Simulation summary

compound, space group, method, remark, result, measured
RbCs2TeH, P4/mmm, hybrid DFT (HSE06), -, density 3.994 g/cm³; mean distance to the nearest neighbour 3.149 Å; lattice constant a 5.900 Å; lattice constant c 5.731 Å; mean distance from the Cs site to its 2 nearest neighbours 2.950 Å, -
Na3La3S3Te2Se, Cm, DFT (r2SCAN), -, density 4.368 g/cm³; mean distance to the nearest neighbour 2.977 Å; lattice constant a 7.607 Å; lattice constant b 13.16 Å; lattice constant c 7.406 Å; β of the conventional cell 110.1 °, -
BaAgSb (barium silver antimonide), P63/mmc, DFT (PBEsol), -, density 6.681 g/cm³; mean distance to the nearest neighbour 3.045 Å; lattice constant a 4.800 Å; lattice constant c 9.144 Å; mean distance from the Ba site to its 14 nearest neighbours 3.732 Å, "a = 4.837, c = 9.177 Å (diffraction)"
IrCu2Ga intermetallic, P4/mmm, DFT (r2SCAN), -, density 12.62 g/cm³; mean distance to the nearest neighbour 2.571 Å; lattice constant a 3.636 Å; lattice constant c 3.873 Å; mean distance from the Ir site to its 12 nearest neighbours 2.628 Å, -
MgHf3N (magnesium hafnium nitride), Pm-3m, DFT (r2SCAN), -, density 10.80 g/cm³; mean distance to the nearest neighbour 2.410 Å; lattice constant a 4.452 Å; mean distance from the Hf site to its 2 nearest neighbours 2.226 Å, -
MgBiS2I, C2/m, DFT (r2SCAN), -, density 5.396 g/cm³; mean distance to the nearest neighbour 2.640 Å; lattice constant a 13.20 Å; lattice constant b 4.031 Å; lattice constant c 9.831 Å; β of the conventional cell 92.97 °, -
Al5PAs4, Imm2, DFT (r2SCAN), -, density 3.453 g/cm³; mean distance to the nearest neighbour 2.425 Å; lattice constant a 3.987 Å; lattice constant b 19.93 Å; lattice constant c 5.635 Å; mean distance from the Al site to its 4 nearest neighbours 2.441 Å, -
WS3 (tungsten sulfide), P21/c, DFT (PBEsol), -, density 4.819 g/cm³; mean distance to the nearest neighbour 2.196 Å; lattice constant a 8.187 Å; lattice constant b 8.187 Å; lattice constant c 14.12 Å; β of the conventional cell 125.4 °, -
FeRh4, I4/m, DFT (r2SCAN), not the ground state, density 11.46 g/cm³; mean distance to the nearest neighbour 2.653 Å; lattice constant a 5.970 Å; lattice constant c 3.802 Å; mean distance from Rh to its 12 nearest neighbours 2.677 Å, -
AlCl2I, C2/m, r2SCAN+D3(BJ), -, density 2.736 g/cm³; mean distance to the nearest neighbour 2.226 Å; lattice constant a 11.92 Å; lattice constant b 7.479 Å; lattice constant c 7.440 Å; β of the conventional cell 124.6 °, -
Mg6AlGe (magnesium aluminum germanide), P4/mmm, DFT (r2SCAN), -, density 2.537 g/cm³; mean distance to the nearest neighbour 3.042 Å; lattice constant a 4.301 Å; lattice constant c 8.682 Å; mean distance from the Ge site to its 12 nearest neighbours 3.045 Å, -
Sc2YAl2N5 (scandium yttrium aluminum nitride), R3m, DFT (r2SCAN), -, density 4.671 g/cm³; mean distance to the nearest neighbour 2.186 Å; lattice constant a 3.123 Å; lattice constant c 38.22 Å; mean distance from the Y site to its 6 nearest neighbours 2.336 Å, -